Q: What does HSE06 hybrid DFT give for Au₄Ag₄Cd [I4/mmm]?
A: The calculated VBM–CBM gap is 0.0 eV.

Q: What does HSE06 hybrid DFT give for RbSiTe₂ [I4/mcm]?
A: The calculated VBM–CBM gap is 0.0 eV.

Task: estimate the GAM result for AlIn3Br12 [C2] (+2.4% biaxial strain in the (100) plane).
Answer: calculated VBM–CBM gap 2.5 eV

Task: estimate the HSE06 hybrid DFT result for Rh2ZnNiBi8 [I4/mmm].
Answer: calculated VBM–CBM gap 0.0 eV

Task: estimate the rMS-RPBEl result for WMoO₅ [Pmma].
Answer: calculated VBM–CBM gap 0.0 eV

Q: What does GLLB-SC give for CuGaO₂ [Pna2₁]?
A: The calculated VBM–CBM gap is 0.7 eV.
Experimentally, it has an optical gap of 1.47 eV (at an unstated temperature, by diffuse reflectance, on a powder).

Task: estimate the HSE06+D3 result for C4H6N2S2Si [Pmmn].
Answer: calculated VBM–CBM gap 4.8 eV

Task: estimate the PBEsol+D3(BJ) result for otavite (CdCO3) [R-3c].
Answer: calculated VBM–CBM gap 2.8 eV